First-principles data

crystal, space group, system, experiment, theory, remark, result
SrAu2Zn2, Cmme, -, -, WC, -, density of states within about 0.4 eV of the Fermi level 0.415 states/eV per atom
Cu2Sn3(0001), #194, slab thickness = 12.6 Å, -, DFT (r2SCAN), -, density of states within about 0.2 eV of the Fermi level 0.475 states/eV per atom
CaTiSb2, #166, "Zr_Ti defect, 1/7 substitution", -, r2SCAN+SOC, doubtful: it includes the strain energy of another functional's geometry, substitution energy -0.68 eV
InGa2AsSb2, Pm, "neutral In vacancy (next to 1 As and 3 Sb), 24-atom cell", -, DFT (PBEsol), -, calculated gap between filled and empty levels 0.000 eV
MnAu2Al, #123, "V_Au (q = 0) defect, 32-atom host supercell", -, hybrid DFT (HSE06), not the ground state, density of states within about 0.4 eV of the Fermi level 0.301 states/eV per atom; spin polarisation near the Fermi level -18.49 %; net spin moment of the cell 35.5 μB; largest spin moment on one atom 4.464 μB
In2Ga2S3Te3, -, two-dimensional crystal, -, hybrid DFT (HSE06), doubtful, ionization energy 5.39 eV
Cs2SnHgBr6, R-3, "(11-20) surface, 12.0 Å film", -, DFT-LDA, -, electron affinity 4.88 eV
MnCo2(001), #63, slab thickness = 3.9 Å, -, DFT (r2SCAN), -, density of states within about 0.2 eV of the Fermi level 0.543 states/eV per atom; spin polarisation near the Fermi level -42.66 %; largest spin moment on one atom 3.824 μB
SrRh2Sn2(100), #129, slab thickness = 4.5 Å, -, DFT (r2SCAN), -, work function 3.60 eV
Ni2Ge, P-62m, "neutral Ge-on-Ni antisite (13-fold site), 27-atom cell, Ge-rich", -, r2SCAN+rVV10+SOC, -, formation energy 1.04 eV
Li7TaO6, #146, "Co_Li defect (site 1 of 3), 1/14 substitution", -, DFT (PBEsol), -, net spin moment of the cell 2 μB; largest spin moment on one atom 1.915 μB
ScNi3PtAu, #160, -, -, MACE-MPA-0 (machine-learned potential), -, bulk modulus 159 GPa
FePt2Ni6(001), #12, slab thickness = 21.6 Å, -, hybrid DFT (HSE06), doubtful: it includes the strain energy of another functional's geometry, surface energy 1.60 J/m2
YScCS(11-20), #160, slab thickness = 8.9 Å, -, WC, doubtful, work function 2.95 eV
NaAgF2(100), #12, slab thickness = 13.6 Å, -, SevenNet-l3i5 (machine-learned potential), -, surface energy 0.19 J/m2
BaIr2B2(101), #139, slab thickness = 7.4 Å, -, DFT (PBEsol), -, density of states within about 0.2 eV of the Fermi level 0.462 states/eV per atom
HgZnS2, -, "(100) slab, roughly 10 angstroms thick, using the ordered phase's crystallographic axes", -, PBEsol+D3, -, electron affinity 4.28 eV
Sr3CaS4, #65, "P_S defect (next to 1 Ca and 5 Sr), 1/16 substitution", -, hybrid DFT (HSE06), -, lattice constant a 8.484 Å; lattice constant b 11.94 Å; lattice constant c 4.198 Å; mean distance from the doped site to its 6 nearest neighbours 3.029 Å; change in volume per atom 0.676 %
InGa3N4, #156, "Cd_Ga defect (site 3 of 6), 1/18 substitution", -, DFT (r2SCAN), -, substitution energy 3.52 eV
Ruddlesden-Popper strontium orthostannate, #139, -, "Sr2SnO4 (Cmce): optical gap 4.6 eV (roughly, at an unstated temperature, by optical absorption)", DFT (PBEsol), -, calculated band gap 2.80 eV
NiFe, -, "(110) slab, ~10 Å slab cut parallel to {110} of the cubic parent structure, with Co occupying the outermost Fe sites", -, DFT (PBEsol), -, net magnetic moment 1.55 μB/atom
Heusler MnCo2Si, Fm-3m, "W substituting for Mn, 1 in 8", -, DFT (PBEsol), -, substitution energy 1.48 eV
TaCo2, #227, "In_Co defect, 1/16 substitution", -, optB88-vdW, doubtful, net spin moment of the cell 0.002 μB
In2GaB7N10, #1, -, -, PET-OMat-S (machine-learned potential), -, volume 8.0 Å³/atom
Cd3SnSe4(100), #121, slab thickness = 6.2 Å, -, DFT (r2SCAN), -, ionization energy 5.95 eV
InAlTe3, #160, -, -, optB88-vdW, without LO-TO splitting, highest zone-center phonon frequency 257 cm-1
Ga6AlInAs7Sb, #8, -, -, DFT (r2SCAN), -, volume 24.1 Å³/atom
Rb2LiAlH6, #164, "F_i (q = 0) defect, 60-atom host supercell", -, DFT (r2SCAN), -, net spin moment of the cell 1 μB; largest spin moment on one atom 0.040 μB
LaZn2As2, -, "(10-11) slab, roughly 10 angstroms thick, using the ordered phase's crystallographic axes", -, DFT (PBEsol), -, work function 3.44 eV
Na3LiS4, #21, -, -, DFT (r2SCAN), doubtful, hole mass (harmonic mean over directions) 1.150 m_e
Rb2LiRhBr6, P-3m1, "(11-20) surface, 14.5 Å film", -, MS1, -, ionization energy 6.00 eV
Ti3AlC, #221, "Nb_Ti defect, 1/24 substitution", -, DFT (r2SCAN), -, density of states within about 0.4 eV of the Fermi level 0.659 states/eV per atom